DFT results

Q: What does r²SCAN give for P2 Te3 Y4 (P-6m2, hexagonal)?
A: The mass density is 4.772 g cm⁻³, the mean nearest-neighbour distance is 2.979 angstrom, the a is 9.000 angstrom, the cell length c is 3.970 angstrom and the average Te-site bond length (4 nearest neighbors) is 2.914 angstrom.

Q: What does PBEsol give for KPbAs (P63/mmc)?
A: The mass density is 5.248 g cm⁻³, the mean nearest-neighbour distance is 3.140 angstrom, the a is 4.925 angstrom, the cell length c is 9.679 angstrom and the average Pb-site bond length (3 nearest neighbors) is 2.843 angstrom.

Task: estimate the PBE result for NaBiSn2O6 (P4mm).
Answer: mass density 6.288 g cm⁻³, mean nearest-neighbour distance 2.087 angstrom, a 5.448 angstrom, cell length c 5.030 angstrom and first-shell ⟨d⟩ at the Sn site 1.950 angstrom

Q: What does PBE give for orthorhombic cesium lead trichloride (Pnma, orthorhombic)?
A: The mass density is 4.181 g cm⁻³, the mean nearest-neighbour distance is 3.000 angstrom, the a is 9.565 angstrom, the unit cell dimension b is 4.496 angstrom, the cell length c is 16.49 angstrom and the first-shell ⟨d⟩ at the Cl site is 2.950 angstrom.
Experimentally, it has a density of 4.24 g/cm³ (orthorhombic, 298 K) and a = 7.899, b = 11.246, c = 7.896 Å (orthorhombic perovskite (GdFeO3-type), 300 K, Pnma setting, powder XRD, on the paper's own axes).

Task: estimate the PBE result for niobium metal (Fm-3m, cubic).
Answer: mass density 8.264 g cm⁻³, mean nearest-neighbour distance 2.978 angstrom, a 4.211 angstrom and average Nb-site bond length (12 nearest neighbors) 2.978 angstrom
Experiment gives Nb (bc cubic, Im-3m) a density of 8.57 g/cm³ (293 K).

Q: What does PBE give for the Ti-Mo-Al compound TiMoAl2 (P3m1, trigonal)?
A: The mass density is 5.055 g cm⁻³, the mean nearest-neighbour distance is 2.776 angstrom, the a is 2.878 angstrom, the cell length c is 27.16 angstrom and the average Mo-site bond length (12 nearest neighbors) is 2.834 angstrom.

Task: estimate the PBE result for Pd3Ag3Sn2 (Pmm2).
Answer: mass density 10.31 g cm⁻³, mean nearest-neighbour distance 2.851 angstrom, a 4.730 angstrom, unit cell dimension b 5.932 angstrom, cell length c 5.054 angstrom and average Pd-site bond length (12 nearest neighbors) 2.921 angstrom

Task: estimate the PBEsol result for the Ta-Co compound TaCo (Pm-3m, cubic) (remark: not the ground state).
Answer: mass density 14.22 g cm⁻³, mean nearest-neighbour distance 2.630 angstrom, a 3.037 angstrom and average Ta-site bond length (8 nearest neighbors) 2.630 angstrom